{"compound": "BeGeN2", "space_group": "Pna21, No. 33", "system": "(010) surface, d_slab = 5.9 Å", "method": "hybrid DFT (HSE06)", "ionization energy [eV]": 6.8}
{"compound": "Cu2SnS3", "space_group": "Imm2, No. 44", "system": "(010) surface, d_slab = 22.8 Å", "method": "DFT-PBEsol", "ionization energy [eV]": 4.8, "expt.": "Cu2SnS3 (Cc): ionisation energy = 5.18 eV (powder, photoemission yield spectroscopy)"}
{"compound": "InGaAl3Sb5", "space_group": "Imm2, No. 44", "system": "(010) surface, d_slab = 8.8 Å", "method": "DFT (LDA)", "ionization energy [eV]": 4.9}
{"compound": "Li3LaAs2", "system": "slab cut parallel to the (10-10) plane, with a thickness of about 11 Å", "method": "HSEsol", "ionization energy [eV]": 4.2}
{"compound": "V2CdBr6", "space_group": "C2/m, No. 12", "system": "two-dimensional structure, 2-layer stack", "method": "DFT (LDA)", "remark": "not the ground state", "ionization energy [eV]": 4.8}
{"compound": "In2SeS", "space_group": "P63mc", "system": "sheet, 2 layers", "method": "PBEsol+D3(BJ)", "ionization energy [eV]": 5.8}
{"compound": "Al2WO6", "space_group": "P-31m, No. 162", "system": "(11-20) surface, d_slab = 4.8 Å", "method": "HLE17", "ionization energy [eV]": 9.2}
{"compound": "MgZn2SSe2", "space_group": "P3m1, No. 156", "system": "(11-20) surface, d_slab = 4.0 Å", "method": "DFT-PBEsol", "ionization energy [eV]": 6.0}